Calculated properties

Compound, Space group, Method, Calculated Eg [eV], experiment
LiZn2InSe4, "I-42m, tetragonal", r²SCAN, 2.0, -
Lu3AlO6, "Cmc21, orthorhombic", GGA-PBE, 4.0, -
Cs4K2(O2)3, "Immm, orthorhombic", HSE06, 3.4, -
RbNa(N3)2, C2/c, r²SCAN, 4.7, -
NaLiMnO2, "Amm2, orthorhombic", GGA-PBEsol, 0.7, -
K3Au3As2, R-3m, HSE06, 1.4, -
K2TiO3, Cmcm, GW (G0W0 from r2SCAN), 6.2, -
grumiplucite (Bi2HgS4), C2/m, HSE06, 1.7, "band gap = 1.41 eV (powder, diffuse reflectance)"